Calculated properties

| Crystal | Symmetry | Case | Method | Remark | Calculated bandgap energy [eV] | experiment |
|---|---|---|---|---|---|---|
| cubic perovskite lead(II) titanate | - | - | MS2 | - | 1.88 | - |
| KHgCl3 | Pm-3m, No. 221 | - | PBEsol | - | 0.00 | - |
| Zr4Co4Sb3As | P-43m | - | RPBE | - | 1.05 | - |
| wurtzite InN | P63mc | -1.5% uniaxial strain along [0001], other dimensions held | PBEsol | doubtful: the gap is so narrow that the bands may be crossed or inverted | 0.02 | unstrained InN (P63mc): band gap = 0.7 eV (photoluminescence) |
| ordered MgS0.5Se0.5 | P-4m2, No. 115 | - | PBE | - | 2.85 | - |
| CdMnTe2 | R3m, No. 160 | - | HSE06 | not the ground state | 1.49 | CdMnTe2 (alloy, F-43m): band gap = 2.1 eV (293 K, optical absorption edge) |
| Pb2ZrNbO6 | P4/mmm | -1% biaxial strain in the (001) plane | r2SCAN | - | 0.00 | - |
| AlInGa2O6 | P-3m1 | -0.75% biaxial strain in the (10-10) plane | HSE06@PBE | doubtful: the step to a band edge, which was taken from another method's bands, may not hold here | 3.60 | - |
| titanium orthosilicate | P2, No. 3 | - | SCAN | - | 4.49 | - |
| Fe5Co2Pd3 | P4/mmm, No. 123 | - | r2SCAN | - | 0.00 | - |
| ordered Ge0.5Si0.5O2 | C2, No. 5 | C2 order with 12% unlike pairs | r2SCAN | doubtful: the cells may differ in a second way, such as a distortion that only some of them made, so their differences needn't come from the stated change | 4.14 | - |
| germanium(II) selenide | - | freestanding sheet | HSE06@PBE | - | 1.52 | - |
| diiron nitride | P-31m, No. 162 | - | optB88-vdW | - | 0.00 | - |
| Mn2HfTiO6 | R3, No. 146 | +1% biaxial strain in the (0001) plane | HSE06 | - | 2.79 | - |
| MgGeN2 | R-3m | - | revTPSS | - | 0.33 | MgGeN2 (Pna21): band gap = 4.28 eV (film, optical transmittance) |
| 4H-zinc monosulfide | - | started as P63mc (form 1) | PBE0@PBE | - | 3.95 | band gap = 3.85 eV (4H) |
| K2BaSi4 | Ima2 | - | HSEsol | - | 1.70 | - |
| lutetium orthoaluminate | P63/mmc, No. 194 | - | r2SCAN | - | 4.20 | - |
| Sr3Ru2O5Br2 | I4/mmm, No. 139 | - | PBE | - | 0.00 | - |
| h-boron nitride | P63/mmc, No. 194 | +2.4% uniaxial strain along [11-20] | GW (G0W0@PBE) | - | 5.00 | unstrained BN (hexagonal, P63/mmc): band gap = 6.4 eV (approximate) |
| Al3BiAsSb | P3m1, No. 156 | - | B3PW91 | - | 0.88 | - |
| SnSi5C6 | P3m1, No. 156 | -1.6% biaxial strain in the (0001) plane | HSE06@PBE | - | 1.44 | - |
| Mo2Ru3 | P-3m1, No. 164 | - | rSCAN | - | 0.00 | - |
| In3P2As | Cc, No. 9 | - | PBE | - | 0.31 | - |